First-principles data

When cubic CdGa$_{4}$MgO$_{8}$ (F$\bar{4}$3m, No. 216) (+2% biaxial strain in the (001) plane) is calculated with DFT (LDA), the computed direct band gap is 2.216 eV. When rhombohedral BaBr$_{6}$Cs$_{4}$ (R$\bar{3}$c, No. 167) (+3.6% uniaxial strain along [11-20], other dimensions held) is calculated with DFT (PBEsol), the computed direct band gap is 4.443 eV. We ran DFT (PBE) on Sc2TaNbO8 (C2) (on the lattice of Y2TaNbO8) and found that its computed direct band gap is 3.450 eV. We ran DFT (PBEsol) on tetragonal AgORb (I4/mmm, No. 139) (started as I4/mmm) and found that its computed direct band gap is 1.504 eV. We ran DFT (r2SCAN) on BaSrHf2O6 (I-42m) and found that its computed direct band gap is 4.403 eV. As measured, Si0.2Ge0.8 (hexagonal (lonsdaleite, 2H) random alloy, P63/mmc) has a band gap of 0.57 eV (nanostructure, 4 K, photoluminescence). When orthorhombic Ge$_{4}$Si (Imma, No. 74) (-2% biaxial strain in the (010) plane) is calculated with mBJ, the computed direct band gap is 0.740 eV. When rhombohedral AsF$_{6}$Rb (R$\bar{3}$, No. 148) is calculated with GLLB-SC, the computed direct band gap is 8.980 eV. We ran HSE06@PBE on orthorhombic C$_{2}$Li$_{3}$Sn (Imm2, No. 44) and found that its computed direct band gap is 1.377 eV. We ran DFT (PBEsol) on InGaAl2N4 (P3m1) (+1% uniaxial strain along [1-100], other dimensions held) and found that its computed direct band gap is 1.192 eV. We ran DFT (PBE) on Sr3Ti2PbO9 (P4/mmm) and found that its computed direct band gap is 1.310 eV. We ran DFT (PBEsol) on rhombohedral Al$_{2}$CS (R3m, No. 160) and found that its computed direct band gap is 1.679 eV. We ran PBE0 on orthorhombic Ba$_{2}$O$_{6}$PbTi (Amm2, No. 38) and found that its computed direct band gap is 3.222 eV. We ran DFT (r2SCAN) on Rb2PbO3 (Cmc21) and found that its computed direct band gap is 1.667 eV. When marcasite-type FeP$_{2}$ is calculated with DFT (LDA), the computed direct band gap is 0.575 eV. We ran DFT (PBEsol) on a sheet of WMo3S8 (+1.5% uniaxial strain along a shortest lattice vector) and found that its computed direct band gap is 1.732 eV. Experiment gives unstrained ZnTe (F-43m) a band gap of 2.26 eV (298 K). We ran PBE+D3 on ZnTe (F-43m) (-1% biaxial strain in the (001) plane) and found that its computed direct band gap is 1.284 eV. We ran DFT (r2SCAN) on monoclinic ordered CdS₀.₂₅Se₀.₂₅Te₀.₅ (Pm, No. 6) (+2.4% biaxial strain parallel to (001), zero out-of-plane strain) and found that its computed direct band gap is 0.449 eV. We ran DFT (PBEsol) on rhombohedral Hf$_{8}$O$_{13}$ (R$\bar{3}$, No. 148) (-0.8% biaxial strain in the (10-10) plane) and found that its computed direct band gap is 0.907 eV. In the lab, MgO (magnesia, Fm-3m) shows a band gap of 7.8 eV. When wurtzite MgO (P6$_{3}$mc, No. 186) is calculated with GW (G₀W₀@PBE), the computed direct band gap is 5.845 eV. We ran DFT (r2SCAN) on marcasite FeS$_{2}$ (Pnnm, No. 58) (+1% biaxial strain in the (001) plane) and found that its computed direct band gap is 1.506 eV. In the lab, La2O3 (C-form, Ia-3) shows an optical gap of 5.6 eV (film, onset of strong absorption, UV absorption edge). We ran DFT (PBEsol) on A-La$_{2}$O$_{3}$ (+1.5% biaxial strain in the (10-10) plane) and found that its computed direct band gap is 3.874 eV. We ran PW91 on monoclinic InO$_{6}$Sc$_{3}$ (Cm, No. 8) (+1.2% biaxial strain in the (010) plane) and found that its computed direct band gap is 3.480 eV. We ran PBE0@PBE on monoclinic MoO$_{6}$W (P2$_{1}$/m, No. 11) (+3% biaxial strain in the (001) plane, other dimensions held) and found that its computed direct band gap is 4.752 eV. When Ge8SSe7 (Pm) (-1.2% biaxial strain in the (001) plane) is calculated with r²SCAN+rVV10, the computed direct band gap is 0.900 eV.